Calculated properties

1. Ni2PdSn (space group No. 194): DFT-LDA enthalpy of formation -0.19 eV/atom
2. La2RuPd (space group No. 123): rSCAN N(E) within ~0.2 eV of EF 0.290 states/eV per atom
3. TiSiC2 (space group P3m1), at 3 GPa: PBEsol+DMFT largest lasting magnetic moment of any d shell in the paramagnetic regime 0.000 Bohr magnetons, highest instantaneous on-site magnetic moment of the d electrons 1.461 Bohr magnetons
4. Pb4S2SeTe (space group P4mm), +3% uniaxial strain along [100]: DFT (PBEsol) E_strain 4.276 meV atom⁻¹, σ (uniaxial, tension positive) 1.437 GPa
5. Rh2Cu3 (space group No. 166), +1.5% biaxial strain in the (0001) plane, other dimensions held: r2SCAN meta-GGA lowest optical-branch frequency at the BZ center (negative for an imaginary mode) 68.81 cm⁻¹
6. CdPb5S2Se4 (space group No. 1): HISS+SOC volume per atom 28.1 A^3/atom
7. HInSe2 (space group No. 160): r2SCAN meta-GGA volume per atom 24.7 A^3/atom
8. Ir2SnGeSe8 (space group P-1): optPBE-vdW calculated E_gap 0.00 eV
9. Cu2SnS2Te (space group No. 44), at 12 GPa: HSE06 hybrid DFT volume per atom 19.9 A^3/atom
10. Sr2AgCuAs2 (space group No. 187): r2SCAN meta-GGA unit cell dimension a 4.407 Å, unit-cell edge length c 8.462 Å, crystal density 5.792 g/cm^3, ⟨dNN⟩ 2.795 Å
11. KLa2NbO6 (space group No. 12), +3% biaxial strain in the (010) plane: PET-OMat-S (machine-learned potential) lowest optical-branch frequency at the BZ center (negative for an imaginary mode) 78.82 cm⁻¹
12. Cu2MnTiS2Se2 (space group No. 42): DFT (PBEsol) (remark: not the ground state) lowest optical-branch frequency at the BZ center (negative for an imaginary mode) 43.88 cm⁻¹
13. KNaLiVSe4 (space group I-4): DD-r2SCANH calculated E_gap 2.40 eV
14. ZnGeSe3 (space group No. 148): r2SCAN meta-GGA enthalpy of formation -0.32 eV/atom
15. CuSiSbS (space group No. 160): r2SCAN meta-GGA (remark: without LO-TO splitting) highest-frequency Γ mode without LO–TO splitting 539 cm⁻¹
16. HfW2AlN4 (space group No. 156): DFT-LDA N(E) within ~0.2 eV of EF 0.506 states/eV per atom
17. Ga2AlBP4 (space group No. 156), +3% biaxial strain in the (10-10) plane, other dimensions held: PET-MAD-S 1.6 (machine-learned potential) (remark: without LO-TO splitting) highest-frequency Γ mode without LO–TO splitting 651 cm⁻¹
18. BaCaOS (space group No. 186): DFT (PBEsol) lowest optical-branch frequency at the BZ center (negative for an imaginary mode) 48.56 cm⁻¹, orientationally averaged electronic relative permittivity εr,∞ 4.059, directionally averaged long-wavelength refractive index 2.015, double refraction (ne − no) -0.012
19. V2IrC (space group No. 160), +1% uniaxial strain along [11-20], other dimensions held: HSE06 hybrid DFT (remark: without LO-TO splitting) highest-frequency Γ mode without LO–TO splitting 753 cm⁻¹
20. La2CuBiS5 (space group No. 46): DFT (PBEsol) electron band mass 0.55 m₀
21. Li3YSc2S3Te3 (space group P31m): DFT (PBEsol) enthalpy of formation -1.48 eV/atom
22. Mg2Sc2Cu (space group I4/mmm): r2SCAN meta-GGA lowest optical-branch frequency at the BZ center (negative for an imaginary mode) 120.6 cm⁻¹
23. CaMgZn (space group No. 107): DFT (PBEsol) volume per atom 23.4 A^3/atom
24. PtZn3 (space group No. 123): TPSS N(E) within ~0.2 eV of EF 0.277 states/eV per atom, average Fermi velocity 8.784 10⁵ m/s
25. CaLaSi2 (space group No. 63): r2SCAN+D3(BJ) volume per atom 24.3 A^3/atom
26. La2InGe (space group No. 123): DFT (PBEsol) (remark: doubtful) average Fermi velocity 3.461 10⁵ m/s
27. RuGa3 (space group No. 136): r2SCAN meta-GGA calculated minimum direct energy gap 0.917 eV
28. CsRbV2N4 (space group No. 216): PBEsol+SOC elastic Debye temperature θD 389.2 K
29. NbRuMo2 (space group No. 123): DFT (PBEsol) elastic stiffness constant C13 211.7 GPa, elastic stiffness constant C33 362.6 GPa, elastic stiffness constant C44 99.76 GPa, free-carrier plasma energy averaged over all directions 5.853 eV, ωp (basal plane) 5.665 eV, Drude ħω_p (c-axis component) 6.212 eV
30. HfTaAlC (space group No. 187), on the lattice of TiTaAlC: SCAN+rVV10 calculated E_gap 0.00 eV
31. CeTeH (space group P63/mmc): MACE-MPA-0 (machine-learned potential) enthalpy of formation -1.13 eV/atom
32. NiSi (space group No. 225): DFT (PBEsol) calculated E_gap 0.00 eV [experiment: NiSi (Pnma): band gap = 0 eV (a metal, no gap)]